orthorhombic ZrOTe [Cmc2₁]
functional: r2SCAN+D3(BJ)
atomic volume: 19.6 Å³ per atom

Nb2CrFe3 [R-3m]
functional: PET-OMat-S (machine-learned potential)
atomic volume: 13.2 Å³ per atom

monoclinic CaLa₂Ru [C2/m]
functional: PET-MAD-S 1.6 (machine-learned potential)
atomic volume: 31.5 Å³ per atom

PdPt3Ge2 [Pmc21]
functional: HSE06 hybrid DFT
atomic volume: 15.4 Å³ per atom

tetragonal NbAu₆Ni [P4/mmm]
functional: DFT (PBEsol)
atomic volume: 16.3 Å³ per atom

A15 molybdenum
functional: DFT (PBEsol)
atomic volume: 15.6 Å³ per atom
experiment: Mo (Im-3m): volume = 15.58 Å³/atom (diffraction)

orthorhombic Ru₃Co₂RhAl₆ [Cmmm]
functional: HSE06 hybrid DFT
atomic volume: 12.6 Å³ per atom

LaCrF6 [Fm-3m]
functional: HSE06 hybrid DFT
atomic volume: 19.0 Å³ per atom